Simulation summary

BaCaNi2Si2 (space group P4mm) was studied in MACE-MPA-0 (machine-learned potential), where its incompressibility equals 34 GPa.
YAu2Si2 (space group I4/mmm) was studied in PET-MAD-S 1.6 (machine-learned potential), where its volume equals 18.4 Å^3/atom.
Measurements on unstrained MgO (Fm-3m) find a band gap of 7.7 eV (approximate). magnesia (MgO) (uniaxially strained by +1.5% along [111], zero transverse strain) was studied in WC, where its calculated band gap equals 4.43 eV.
When Li3VO4 (Pmn21) is measured, the optical gap is 3.87 eV (single crystal, UV-visible transmission edge). Within HSE06, trilithium vanadate (Li3VO4) (space group I-42m) is found to have a calculated smallest direct gap of 5.938 eV.
Within PBEsol, Zr6WPt (space group I4/mmm) (-0.8% [110] uniaxial strain) is found to have a D(E) averaged from about 0.2 eV below to about 0.2 eV above EF of 1.082 states/eV per atom, a strain energy per atom of 0.555 meV atom⁻¹ and a σ_uniaxial (tensile > 0) of -1.115 GPa.
Within PBEsol, MnNiP4 (space group P2/m) is found to have a Debye temperature from elastic constants of 716.3 K.
Within rev-vdW-DF2, TeSePtS6 (space group Cm) is found to have an electron band mass of 0.33 m₀.
GaAl2P3 (space group P63mc) was studied in PBEsol, where its frequency of the lowest Γ-point optical mode (negative values denote imaginary frequencies) equals 49.59 1/cm, its isotropic average of the lattice thermal conductivity tensor at room temperature equals 44.85 W/(m·K), its κ_lat ⊥ c at room temperature equals 51.41 W/(m·K), its κph ∥ c at room temperature equals 31.72 W/(m·K) and its orientation-averaged phonon thermal conductivity at room temperature for isotopically pure material equals 45.87 W/(m·K).
Experiment gives unstrained VPt3 (I4/mmm) a saturation moment per atom of 0.025 μB (4.2 K, high-field magnetization to 150 kOe). Within PBEsol, TiAl3-type VPt3 ((100) biaxial strain, ε = +3%) is found to have a net magnetic moment μ of 0.13 Bohr magnetons per atom.
Within PBEsol+D3(BJ), K4Ba4As3P (space group P-43m) is found to have a birefringence Δn (ne − no) of 0.000.
Within BLYP, TiMo7 (space group P4/mmm) (-3% (001) biaxial strain, out-of-plane dimension fixed) is found to have a D(E) averaged from about 0.2 eV below to about 0.2 eV above EF of 0.510 states/eV per atom.
Within r2SCAN, SrPb5Te6 (space group C2/m) is found to have an electron band mass of 0.18 m₀.